Calculated properties

FeBeB in Cmcm, orthorhombic
functional: r2SCAN
largest atomic magnetic moment: 1.57 μ_B
saturation magnetisation μ_0M_s: 0.00 T
magnitude of the spin polarization at the Fermi level: 0.0 %
energy advantage of parallel spin alignment over the best alternative arrangement: -31 meV per magnetic atom

BiCrO3 (bismuth chromite) in C2/c, monoclinic
functional: r2SCAN
largest atomic magnetic moment: 2.39 μ_B
saturation magnetisation μ_0M_s: 0.00 T
energy advantage of parallel spin alignment over the best alternative arrangement: -32 meV per magnetic atom
expt.: ordered moment 2.55 μB (for Cr, by neutron diffraction), saturation moment per atom 0.01 μB (in a saturating field, approximate weak net moment of antiferromagnet, below 120 K)